DFT results

According to optB88-vdW, Ge$_2$SbGaTe$_5$ (space group P3m1) (remark: doubtful: it includes the strain energy of another functional's geometry) has an E$_f$ of -0.13 eV/atom.
At the LDA level, SnGe3 (space group R3m) (+2% biaxial strain in the (11-20) plane, other dimensions held) shows a computed E$_g$ of 0.00 eV.
Experiment gives unstrained RuSi0.5Ge0.5 (alloy, P213) a band gap of 0.2 eV (electrical transport). According to GGA-PBEsol, Ru2GeSi (space group P4/mmm) (+2% biaxial strain in the (110) plane) has a computed E$_g$ of 0.00 eV.
At the r²SCAN level, La$_3$TiBi$_2$O$_9$ (space group Cmmm) shows a volume per atom of 15.2 Å³/atom.